{"formula": "Sc₂InN₃", "sg": "C2/m, #12", "case": "ordered C2/m structure with 50% unlike-atom pairs", "xc": "DFT-PBEsol", "volume per atom [Å3/atom]": 11.7}
{"formula": "MoWS₂Te₂", "sg": "P6̄m2, #187", "case": "biaxially strained by -0.75% in the (0001) plane", "xc": "PBE+D3(BJ)", "volume per atom [Å3/atom]": 20.2}
{"formula": "InGaSeTe", "sg": "P6̄m2, #187", "xc": "MACE-MPA-0+D3(BJ) (machine-learned potential)", "volume per atom [Å3/atom]": 29.6}
{"formula": "Sn2Si4CGe5", "sg": "P1", "xc": "DFT-r2SCAN", "enthalpy of formation [eV per atom]": 0.18}
{"formula": "MoVN₂", "sg": "Pmm2, #25", "xc": "SevenNet-l3i5 (machine-learned potential)", "remark": "without LO-TO splitting", "ω_max(Γ) [cm⁻¹]": 625}
{"formula": "MnBi₂Te₄", "sg": "R3̄m, #166", "case": "biaxially strained by -1.5% in the (0001) plane", "xc": "rev-vdW-DF2", "strain component in the direction normal to (0001) [%]": 1.578}
{"formula": "Co2PtNiSi4", "sg": "Pm", "xc": "DFT-PBEsol", "cell parameter a [Å]": 5.170, "cell parameter along the b axis [Å]": 3.312, "unit-cell parameter c [Å]": 5.790, "ρ [g cm⁻³]": 8.107, "mean distance to the closest neighbouring atom [Å]": 2.284, "angle between the a and c axes of the conventional cell [°]": 90.23}
{"formula": "Ti4TaNb2Al9", "sg": "Pmmm", "case": "+3% biaxial strain in the (010) plane", "xc": "DFT (LDA)", "calculated bandgap energy [eV]": 0.00}
{"formula": "Nb2CN", "sg": "P4/nmm", "xc": "AM05", "calculated bandgap energy [eV]": 0.00}
{"formula": "MgSiP2", "sg": "P3m1", "xc": "DFT-HSE06", "calculated bandgap energy [eV]": 0.39, "expt.": "MgSiP2 (chalcopyrite, I-42d): band gap 2.03 eV (298 K, pseudodirect, E perpendicular to c, photoconductivity)"}
{"formula": "Ni₇Ge₂Si₂", "sg": "P3m1, #156", "case": "external pressure of 4 GPa", "xc": "AM05", "near-Fermi-level density of states (DOS, window half-width ≈ 0.4 eV) [states/eV per atom]": 0.504}
{"formula": "Cd₅S₃Se₂", "sg": "R3m, #160", "xc": "HSEsol", "calculated bandgap energy [eV]": 1.49}
{"formula": "sodium hexachloroniobate(V)", "case": "2D sheet, biaxially strained in plane by +1.5%", "xc": "DFT-PBEsol", "remark": "without LO-TO splitting", "ω_max(Γ) [cm⁻¹]": 408}
{"formula": "BaSr2Zr3O9", "sg": "P4/mmm", "xc": "DFT-HSE06", "calculated bandgap energy [eV]": 4.77}
{"formula": "Sr₂SeSO₂", "sg": "Cc, #9", "xc": "DFT-PBEsol", "remark": "doubtful: the cells may differ in a second way, such as a distortion that only some of them made, so their differences needn't come from the stated change", "volume per atom [Å3/atom]": 20.9}
{"formula": "Zn3SiO5", "sg": "P4/nmm", "xc": "MACE-MPA-0 (machine-learned potential)", "c44 [GPa]": 55.38, "Hill-averaged Poisson ratio": 0.343, "speed of sound (longitudinal, polycrystalline) [km s⁻¹]": 6.519, "S-wave velocity of the polycrystalline material [km s⁻¹]": 3.190, "Debye temperature (elastic) [K]": 479.6}
{"formula": "HgMnSSe", "sg": "R3m", "xc": "DFT-PBEsol", "magnetization M [μB/atom]": 0.00}
{"formula": "Ag₅In₃Sb₄", "sg": "Pmm2, #25", "xc": "DFT-r2SCAN", "remark": "doubtful: it includes the strain energy of another functional's geometry", "enthalpy of formation [eV per atom]": 0.09}
{"formula": "CoCu", "sg": "R3̄m, #166", "xc": "MS2", "calculated bandgap energy [eV]": 0.00}
{"formula": "ZrSiO4", "sg": "Cmmm", "xc": "PET-MAD-S 1.6 (machine-learned potential)", "volume per atom [Å3/atom]": 10.3, "expt.": "ZrSiO4 (I41/amd): volume 10.94 Å³/atom (diffraction)"}
{"formula": "IrRhAl2", "sg": "P4/mmm", "case": "+1% biaxial strain in the (001) plane", "xc": "DFT-PBEsol", "remark": "without LO-TO splitting", "ω_max(Γ) [cm⁻¹]": 420}
{"formula": "Zr4S5Se3", "case": "sheet, +0.8% biaxial strain in its plane", "xc": "DFT-PBEsol", "mean distance to the closest neighbouring atom [Å]": 2.581, "thickness t measured between outermost atomic centres [Å]": 3.262, "smallest first-neighbour distance of sulfur [Å]": 2.543, "longest S–neighbour distance in the first coordination sphere [Å]": 2.561}
{"formula": "TaNb₂WC₄", "sg": "R3m, #160", "xc": "PW91", "remark": "doubtful: it includes the strain energy of another functional's geometry", "enthalpy of formation [eV per atom]": -0.43}
{"formula": "dicopper oxide", "sg": "Pn3̄m, #224", "case": "biaxially strained by +3% in the (111) plane", "xc": "DFT-PBE", "E_strained − E_unstrained [meV per atom]": 4.136, "average in-plane stress (tensile positive) [GPa]": 1.967}